Simulation summary

When Ru3VNbSi2 (No. 160) (+3% (0001) biaxial strain) is calculated with r2SCAN meta-GGA, the lattice constant a is 4.283 Å, the lattice constant c is 19.96 Å, the density is 7.903 g/cm³, the mean distance to the nearest neighbour is 2.508 Å, the shortest distance from V to its first shell of neighbours is 2.546 Å and the longest distance from V to its first shell of neighbours is 3.121 Å.
When InTe2 (No. 164) is calculated with GGA-PBEsol, the elastic constant C13 is 43.48 GPa, the elastic constant C33 is 72.10 GPa, the elastic constant C44 is 18.67 GPa, the Poisson's ratio (Hill average) is 0.357, the longitudinal speed of sound in a polycrystal is 3.299 km/s and the transverse speed of sound in a polycrystal is 1.554 km/s.
When Al2CrNb3Ge2 (No. 156) is calculated with GGA-PBEsol (remark: not the ground state), the lowest optical phonon at the zone centre (negative if imaginary) is 33.51 cm⁻¹.
When MnGe2 (No. 140) is calculated with r2SCAN meta-GGA, the density of states within about 0.2 eV of the Fermi level is 0.429 states/eV per atom, the spin polarisation near the Fermi level is -16.24 % and the largest spin moment on one atom is 2.513 μB.
We ran r2SCAN meta-GGA on Zr3Ru2Pt (P4/mmm) (+3% biaxial strain in the (001) plane, other dimensions held) and found that its density of states within about 0.2 eV of the Fermi level is 0.697 states/eV per atom, its energy relative to the unstrained cell is 37.83 meV/atom and its mean in-plane stress, positive in tension is 10.59 GPa.
We ran HSE06@PBE on ordered WS0.75Se1.25 (No. 6) and found that its theoretical smallest direct gap is 1.728 eV.
When InSeF (No. 12) is calculated with vdW-DF-cx, the volume is 22 Å³ per atom.
When HfZr2Pt4Ge4 (Immm) (at 4 GPa) is calculated with r2SCAN meta-GGA, the volume is 17 Å³ per atom.
When Hf2CaBa3O8 (No. 164) is calculated with HLE17, the mean electron mass is 0.54 electron masses.
We ran r²SCAN+D3(BJ) on NbSn2SSe5 (P3m1) (at 6 GPa) and found that its change in volume is -11.15 %.
We ran GGA-PBEsol on Pd3Np (No. 194) and found that its net moment is 0.8 μB per atom.
We ran PET-OMat-S (machine-learned potential) on AlInPSb (No. 11) and found that its volume is 24 Å³ per atom.
We ran r2SCAN meta-GGA on Rh2USi2 (No. 139) ((110) in-plane biaxial strain of +3.6%, no out-of-plane cell relaxation) and found that its net moment is 0.0 μB per atom.
We ran MACE-MPA-0 (machine-learned potential) on PbMg7 (No. 187) and found that its bulk modulus is 37 GPa.
When P4S9 (No. 14) (-2% strain applied along the [100] axis) is calculated with r²SCAN+D4, the volume is 25 Å³ per atom. Experiment gives unstrained P4S9 (P21/c) a volume of 25.03 Å³/atom (diffraction).
When Al5CuCo4 (No. 166) (+1% (0001) biaxial strain) is calculated with EAM (force field), the volume is 13 Å³ per atom.